DFT results

rev-vdW-DF2 run on rutile MnF2 (space group P42/mnm) (remark: without LO-TO splitting) finished: highest optical phonon frequency at Γ = 450 cm^-1 [observed: highest zone-centre phonon 480.5 cm⁻¹ (rutile, antiferromagnetic, 5 K, Raman scattering)]
PBE+D3 run on 9R-barium ruthenium trioxide (space group R-3m) (remark: without LO-TO splitting) finished: highest optical phonon frequency at Γ = 632 cm^-1 [observed: highest zone-centre phonon 625 cm⁻¹ (9-layer polytype, single crystal, 300 K, Raman scattering)]
vdW-DF-cx run on wurtzite CdS (space group P63mc) (remark: without LO-TO splitting) finished: highest optical phonon frequency at Γ = 294 cm^-1 [observed: CdS (F-43m): highest zone-centre phonon 246 cm⁻¹ (film, 4.1 nm, 100 K, in situ resonant Raman)]
DFT (PBEsol) run on B1 potassium bromide (remark: without LO-TO splitting) finished: highest optical phonon frequency at Γ = 112 cm^-1 [observed: KBr (Fm-3m): highest zone-centre phonon 115 cm⁻¹ (film, far-infrared transmission)]
r²SCAN+D3 run on dicesium tin hexaiodide (Cs2SnI6) (space group Fm-3m) (remark: without LO-TO splitting) finished: highest optical phonon frequency at Γ = 161 cm^-1
r²SCANh run on chalcopyrite copper indium disulfide (space group I-42d) (remark: without LO-TO splitting) finished: highest optical phonon frequency at Γ = 328 cm^-1 [observed: highest zone-centre phonon 328 cm⁻¹ (infrared spectroscopy)]
r²SCAN0 run on B1 lithium fluoride (remark: without LO-TO splitting) finished: highest optical phonon frequency at Γ = 328 cm^-1 [observed: highest zone-centre phonon 305.2 cm⁻¹]
PET-OMat, harmonic, on a structure that the potential relaxed and DFT didn't run on hexagonal close-packed zinc metal (remark: without LO-TO splitting) finished: highest optical phonon frequency at Γ = 170 cm^-1 [observed: highest zone-centre phonon 152 cm⁻¹ (hcp, 80 K, Γ3+ mode)]
revTPSS run on titanium aluminium carbide 312 (Ti3AlC2) (space group P6_3/mmc) (remark: without LO-TO splitting) finished: highest optical phonon frequency at Γ = 671 cm^-1 [observed: highest zone-centre phonon 658 cm⁻¹ (Raman scattering)]
hybrid DFT (HSE06) run on aluminium tungstate (Al2W3O12) (space group Pbcn) (remark: without LO-TO splitting) finished: highest optical phonon frequency at Γ = 1080 cm^-1
r²SCANh run on rock-salt magnesium monosulfide (space group Fm-3m) (remark: without LO-TO splitting) finished: highest optical phonon frequency at Γ = 237 cm^-1 [observed: highest zone-centre phonon 240 cm⁻¹ (infrared spectroscopy)]
RPBE run on wurtzite indium mononitride (space group P6_3mc) (remark: without LO-TO splitting) finished: highest optical phonon frequency at Γ = 525 cm^-1 [observed: InN (F-43m): highest zone-centre phonon 457 cm⁻¹ (film, Raman scattering)]
DFT (PBE) run on NiO (space group Fm-3m) (remark: without LO-TO splitting) finished: highest optical phonon frequency at Γ = 330 cm^-1 [observed: highest zone-centre phonon 399 cm⁻¹ (at room temperature, by infrared reflectivity, on a single crystal)]
RPBE run on NaCl-type rubidium iodide (remark: without LO-TO splitting) finished: highest optical phonon frequency at Γ = 52 cm^-1 [observed: RbI (Fm-3m): highest zone-centre phonon 76 cm⁻¹ (film, far-infrared transmission)]
PBE+D3 run on Al2Mg3Si3O12 (space group Ia-3d) (remark: without LO-TO splitting) finished: highest optical phonon frequency at Γ = 1037 cm^-1
vdW-DF3-opt2 run on silver orthomolybdate (Ag2MoO4) (space group Fd-3m) (remark: without LO-TO splitting) finished: highest optical phonon frequency at Γ = 829 cm^-1 [observed: highest zone-centre phonon 873 cm⁻¹ (powder, micro-Raman)]
DFT (PBE) run on AuAgTe4 (space group P2/c) (remark: without LO-TO splitting) finished: highest optical phonon frequency at Γ = 163 cm^-1 [observed: highest zone-centre phonon 158 cm⁻¹ (300 K, polarized Raman)]
vdW-DF2 run on layered perovskite distrontium titanate (remark: without LO-TO splitting) finished: highest optical phonon frequency at Γ = 520 cm^-1 [observed: highest zone-centre phonon 578 cm⁻¹ (powder, Raman)]
r²SCAN0 run on zinc-blende aluminium arsenide (space group F-43m) (remark: without LO-TO splitting) finished: highest optical phonon frequency at Γ = 367 cm^-1 [observed: highest zone-centre phonon 363 cm⁻¹ (zinc blende, Raman)]
DFT (r2SCAN) run on scheelite-type strontium molybdate(VI) (space group I4_1/a) (remark: without LO-TO splitting) finished: highest optical phonon frequency at Γ = 902 cm^-1 [observed: highest zone-centre phonon 888 cm⁻¹ (spontaneous Raman)]
RPBE run on rhombohedral diantimony tritelluride (space group R-3m) (remark: it relaxed far from the starting structure; without LO-TO splitting) finished: highest optical phonon frequency at Γ = 163 cm^-1 [observed: highest zone-centre phonon 165 cm⁻¹ (rhombohedral, Raman spectroscopy)]
optB86b-vdW run on α-molybdic anhydride (space group Pnma) (remark: without LO-TO splitting) finished: highest optical phonon frequency at Γ = 1019 cm^-1 [observed: highest zone-centre phonon 992 cm⁻¹ (alpha, orthorhombic layered, 300 K, micro-Raman)]
vdW-DF2 run on perovskite terbium manganite (remark: without LO-TO splitting) finished: highest optical phonon frequency at Γ = 593 cm^-1 [observed: highest zone-centre phonon 612.2 cm⁻¹ (powder, polarized micro-Raman at room temperature)]
LAK run on wakefieldite (yttrium vanadate) (remark: without LO-TO splitting) finished: highest optical phonon frequency at Γ = 906 cm^-1 [observed: highest zone-centre phonon 891 cm⁻¹ (powder, FT-Raman)]